{"formula": "ordered Ga2SnTe0.5S0.5", "sg": "#82", "xc": "evGW@r2SCAN", "theoretical band gap [eV]": 0.7}
{"formula": "Pb5SrTe6", "sg": "#12", "xc": "DFT-HSE06", "remark": "without LO-TO splitting", "highest optical phonon frequency at Γ [cm⁻¹]": 122}
{"formula": "CGe2Sn3", "sg": "#119", "xc": "DFT (LDA)", "θ_D from elastic constants [K]": 306.8}
{"formula": "PtNi5", "sg": "P-6m2", "case": "+1.5% biaxial strain in the (0001) plane", "xc": "PBEsol+SOC", "net magnetic moment μ [μB per atom]": 0.6}
{"formula": "Al2GaGeLa2", "sg": "#187", "xc": "vdW-DF2", "remark": "doubtful: it includes the strain energy of another functional's geometry", "formation energy from the elements [eV per atom]": -0.6}
{"formula": "gamma-Ge3N4", "sg": "Fd-3m", "xc": "DFT-r2SCAN", "remark": "without LO-TO splitting", "highest optical phonon frequency at Γ [cm⁻¹]": 853, "lab value": "highest zone-centre phonon 856 cm⁻¹ (powder, Raman spectroscopy)"}
{"formula": "AlKO4Zn2", "sg": "#121", "xc": "DFT-PBEsol", "remark": "without LO-TO splitting", "highest optical phonon frequency at Γ [cm⁻¹]": 713}
{"formula": "Sb2Se2Te", "sg": "#12", "xc": "DFT (LDA)", "remark": "doubtful: the gap is so narrow that the bands may be crossed or inverted", "theoretical band gap [eV]": 0.0}
{"formula": "HgI", "sg": "#139", "xc": "r2SCAN+D3(BJ)", "volume per atom [Å3/atom]": 40, "lab value": "volume 34.92 Å³/atom (150 K, diffraction)"}
{"formula": "AlN2V4Zn", "sg": "#187", "xc": "DFT-PBEsol", "density of states within about 0.2 eV of the Fermi energy [states/eV per atom]": 0.648, "Voigt–Reuss–Hill shear modulus [GPa]": 128.2, "Hill-averaged Young's modulus [GPa]": 313.2, "elastic stiffness constant C11 [GPa]": 354.4, "elastic stiffness constant C12 [GPa]": 72.11, "elastic stiffness constant C13 [GPa]": 125.7}
{"formula": "Ga3NPSb", "sg": "#156", "xc": "DFT-PBEsol", "formation energy from the elements [eV per atom]": 0.0}
{"formula": "CdScZr4", "sg": "#65", "xc": "DFT-HSE06", "remark": "doubtful: it relaxed to a cell whose proportions differ from the given one's by over 8%", "softest optical mode frequency at q = 0 (negative if unstable) [cm⁻¹]": 82.03}
{"formula": "CRb", "sg": "#71", "xc": "DFT-HSE06", "theoretical band gap [eV]": 4.4}
{"formula": "Ge7Pd5", "sg": "#107", "xc": "DFT-r2SCAN", "formation energy from the elements [eV per atom]": -0.2}
{"formula": "AsBi2SSe", "sg": "#12", "xc": "DFT-PBEsol", "Voigt–Reuss–Hill shear modulus [GPa]": 20.54, "Hill-averaged Young's modulus [GPa]": 52.36, "highest zone-center phonon frequency of the computed cell [cm⁻¹]": 270.1, "ΔH_mix relative to Bi2AsS2 (C2/m) and Bi2AsSe2 (C2/m) [meV atom⁻¹]": 0.976, "ν_H": 0.275, "polycrystalline longitudinal sound velocity [km s⁻¹]": 2.921}
{"formula": "Pd2Sc", "sg": "#70", "xc": "BEEF-vdW", "theoretical band gap [eV]": 0.0}